According to TM, CdS (#136) has a V/N of 26 Å³ per atom. As measured, CdS (F-43m) has a volume of 24.81 Å³/atom (diffraction). According to HSE, PdPtIn2 (#123) has a V/N of 18 Å³ per atom. At the GGA-PBEsol level, NbMoCo2Si2 (#31) shows a V/N of 13 Å³ per atom. According to PET-OMat-S (machine-learned potential), MnNiZn6 (#123) has a V/N of 13 Å³ per atom. According to GGA-PBEsol, BaO (#194) has a V/N of 24 Å³ per atom. According to PET-MAD-S 1.6 (machine-learned potential), Sr3CaZr4O12 (Pm) has a V/N of 14 Å³ per atom. At the HSE level, YSi2 (Fddd) shows a V/N of 19 Å³ per atom. Experiment gives YSi2 (P6/mmm) a volume of 17.53 Å³/atom (diffraction). At the GGA-PBEsol level, Zr6SiSb2 (P-62m) shows a V/N of 21 Å³ per atom. According to PET-OMat-S (machine-learned potential), Co2PtNi2 (#12) has a V/N of 12 Å³ per atom. At the r²SCAN level, Ag3AsS4 (#31) shows a V/N of 23 Å³ per atom. Measurements on Ag3AsS4 (Pmn21) find a volume of 22.33 Å³/atom (diffraction). At the r²SCAN level, La2Se3 (#167) shows a V/N of 34 Å³ per atom. According to r2SCAN+D3(BJ), Bi4Se3SCl4 (Pm) has a V/N of 28 Å³ per atom. According to MACE-MPA-0 (machine-learned potential), Ba3SrCu4O8 (#8) has a V/N of 16 Å³ per atom. According to PET-MAD-S 1.6 (machine-learned potential), Ca4CuSe5 (#71) has a V/N of 24 Å³ per atom. According to r²SCAN, Hf2ZrScAl6 (#5) has a V/N of 18 Å³ per atom. According to rigid-ion Morse (force field), Ba3Ti2O7 (I4/mmm) has a V/N of 14 Å³ per atom.